Compound, Symmetry, Case, expt., Functional, Result
Cu3Ge5P6, I-43m, -, -, HSE06, computed least direct gap 1.14 eV
Ag2SiO3, No. 14, -, -, HSE06, computed least direct gap 1.86 eV
KLaSn3Te5, No. 160, -, -, HSE06+D3, computed least direct gap 1.03 eV; density 5.88 g/cm³; energy above competing phases 31 meV/atom
Ba2MgF6, No. 164, -, -, r²SCAN0, computed least direct gap 11.17 eV; density 5.41 g/cm³; energy above competing phases 8 meV/atom
12H AlON polytypoid (Al6O3N4), No. 194, -, -, r2SCAN, computed least direct gap 3.26 eV
In2Se3, No. 186, -, In2Se3 (phase not stated): smallest direct gap 1.42 eV (direct), r²SCAN+rVV10, computed least direct gap 0.88 eV
CuTa3O8, No. 189, -, -, HSE06, computed least direct gap 2.61 eV
SrHfV2O8, No. 14, -, -, r²SCAN+U, computed least direct gap 3.13 eV
CsK2As, No. 225, -, -, HSE06, computed least direct gap 1.73 eV
In3TaSe4, No. 217, -, -, B3LYP, computed least direct gap 3.20 eV; computed band gap with spin-orbit coupling 2.89 eV; density 5.09 g/cm³; energy above competing phases 11 meV/atom
MgVSiO4, No. 74, -, -, r²SCANh, computed least direct gap 3.87 eV; density 4.13 g/cm³
CdTa2O6, No. 31, -, -, r²SCANh, computed least direct gap 4.15 eV; computed band gap with spin-orbit coupling 4.03 eV; density 8.31 g/cm³; energy above competing phases 48 meV/atom
InAlO3, Pnma, -, -, HSE06, computed least direct gap 4.13 eV
CuGaGeSiAs2P2, No. 1, -, -, HSE06, computed least direct gap 1.31 eV; density 4.56 g/cm³
ZrIBr, Pnnm, no spin, -, r2SCAN, computed least direct gap 0.73 eV
Ba2ZnN2, I4/mmm, -, -, HSE06, computed least direct gap 1.34 eV
(H3O)NO3, No. 161, -, -, HSE06, computed least direct gap 5.85 eV
hexagonal HgO, P3121, -, -, HSE06, computed least direct gap 2.71 eV
CaMg2P2, No. 164, -, -, HSE06, computed least direct gap 3.19 eV; density 2.32 g/cm³; energy above competing phases -108 meV/atom
Zn4Al13O22(NO2)2F, P-1, -, -, HSE06, computed least direct gap 3.25 eV
SiS, No. 62, -, -, HSE06, computed least direct gap 0.77 eV
BaAs, No. 189, -, -, HSE06, computed least direct gap 1.10 eV
Ge2SeS, No. 26, -, "Ge2SeS (alloy, Pnma): smallest direct gap 1.38 eV (polarised absorption and photoreflectance)", HSE06, computed least direct gap 1.62 eV
InSbS3, No. 11, -, -, HSE06, computed least direct gap 2.34 eV
HfSi2O6, No. 15, -, -, HSE06, computed least direct gap 7.52 eV
Y3SbTe6, No. 12, -, -, HSE06, computed least direct gap 1.75 eV; computed band gap with spin-orbit coupling 1.44 eV
BiCuOSe, P4/nmm, -, -, HSE06, computed least direct gap 1.23 eV
Be2Al3BS8, No. 1, -, -, HSE06, computed least direct gap 3.92 eV
CaMg4SnBi2, No. 166, -, -, HSE06, computed least direct gap 0.91 eV; density 4.91 g/cm³; energy above competing phases -2 meV/atom
CuBe2InSe4, No. 121, -, -, HSE06, computed least direct gap 2.23 eV; density 5.13 g/cm³; energy above competing phases 50 meV/atom
Cs2InSb2, Pnma, -, -, HSE06, computed least direct gap 1.26 eV
Zn2SnGeN4, No. 82, -, -, r²SCANh, computed least direct gap 1.92 eV; computed band gap with spin-orbit coupling 1.91 eV; density 6.39 g/cm³; energy above competing phases 17 meV/atom